Simulation summary

Formula, Space group, System, observed, Functional, Result
zirconium diiodide, P6_3/mmc, -, ZrI2 (P21/m): volume = 31.61 Å³/atom (diffraction), rev-vdW-DF2, atomic volume 30.7 Å³ per atom
Li3 Nb1 S4, I-42m, (101) slab, -, r²SCAN+rVV10, surface energy per unit area 0.46 J/m2
Y5Rh2Bi, I4/mcm, -, -, DFT-r2SCAN, calculated bandgap 0.00 eV
As1 Be1 Ga1 Te1, I2_12_12_1, -, -, DFT-r2SCAN, formation enthalpy -0.41 eV per atom
Ba1 Mo1 S4, I4_1/a, (001) slab, -, r²SCAN+rVV10, semilocal IP 5.89 eV; E_vac − E_CBM (semilocal DFT) 4.71 eV
Be1 Mg1 Se2, I-42d, -, -, DFT-r2SCAN, atomic volume 21.3 Å³ per atom
Co1 Te3, P2/m, -, -, r²SCAN+rVV10, magnetic moment per atom 0.00 Bohr magnetons per atom
As2 Mn1, Pnnm, -, -, DFT-r2SCAN, magnetic moment per atom 0.00 Bohr magnetons per atom